DFT results

Crystal & Space group & Case & Method & Atomic volume [Å^3/atom] & experiment \\
\hline
SiC & Imm2 & 15 GPa & MEAM (force field) & 7.1 & SiC (24-layer polytype, R3m) at ambient pressure: volume 10.37 Å³/atom (diffraction) \\
V$_2$Sn & I4/mmm & - & LDA & 15.0 & - \\
In$_3$NbO$_4$ & Imm2 & - & SCAN+rVV10 & 18.2 & - \\
Zr$_4$CoPd & P4/mmm & - & r²SCAN & 19.4 & - \\
TaVB$_4$ & Immm & - & PBEsol & 8.4 & - \\
corundum-type V$_2$O$_3$ & R$\bar{3}$c & -2.4% isotropic strain within the (10$\bar{1}$0) plane & HSE06 & 9.9 & unstrained V2O3 (R-3c): volume 9.91 Å³/atom (diffraction) \\
LaPdZn2Si & Imm2 & - & HSE06 & 19.1 & - \\
Cu$_3$Si & Pmmm & - & MACE-MPA-0 (machine-learned potential) & 12.2 & - \\
B2 NiAl & Pm-3m & - & PBEsol & 11.7 & volume 11.96 Å³/atom (diffraction) \\
ordered CdGa$_{0.5}$Al$_{0.5}$ & C2/m & - & r2SCAN+SOC & 19.7 & - \\
VMoSb4 & Cm & - & HSE06 & 20.6 & - \\
LaAu$_4$In & F$\bar{4}$3m & - & SOGGA & 20.2 & - \\
SiO2 & P21/c & +1.5% biaxial strain in the (100) plane & MACE-MPA-0 (machine-learned potential) & 16.1 & unstrained SiO2 (P3221): volume 12.54 Å³/atom (diffraction) \\
Sr$_2$ZnCd$_3$Al$_2$Si$_2$ & C2 & - & PBEsol & 21.6 & - \\
TiSi2-type TiGe$_2$ & - & - & rev-vdW-DF2 & 16.1 & volume 15.97 Å³/atom (diffraction) \\
ZrMoP & P$\bar{6}$2m & - & PBEsol & 15.6 & - \\
BaRh$_2$Sn & R$\bar{3}$m & under uniaxial strain of -1.5% in the [0001] direction & HSE12s & 24.1 & - \\
LaCuOS & P4/nmm & - & HSE06 & 17.0 & volume 17.00 Å³/atom (diffraction) \\
RuRh$_2$Pt & I4/mmm & - & r2SCAN+SOC & 14.0 & - \\
CoAg7 & Fmmm & - & HSE12s & 17.4 & - \\
Ti$_2$IrSi$_2$ & P4/mbm & - & PBEsol & 14.4 & - \\
rock salt AlP & Fm$\bar{3}$m & - & HSE06 & 15.9 & - \\
MgGa$_2$Se$_2$STe & P1 & - & LDA & 25.1 & - \\
Rb$_6$Cl$_2$IBr$_3$ & C2 & - & r²SCAN & 41.2 & - \\
CaZn$_2$P$_2$ & P$\bar{3}$m1 & +1.5% isotropic strain within the (0001) plane & PBEsol & 18.9 & unstrained CaZn2P2 (P-3m1): volume 19.31 Å³/atom (diffraction) \\
stannite Ag$_2$ZnSiSe$_4$ & I$\bar{4}$2m & - & MACE-MPA-0 (machine-learned potential) & 25.1 & - \\
BaLa$_2$Ag & P4mm & - & WC & 34.1 & - \\
ZrSe2I2 & C2/m & - & LDA & 31.0 & - \\
Cu$_2$TlAlS$_4$ & I$\bar{4}$ & - & HSEsol & 19.7 & - \\
monoclinic RbK2NaCl4 & P2/m & - & HSE06 & 31.0 & - \\
TaCu3 & P63/mmc & - & LDA & 12.6 & - \\
Hf$_3$Ta$_3$Sn$_2$ & R32 & - & HSE06 & 20.3 & - \\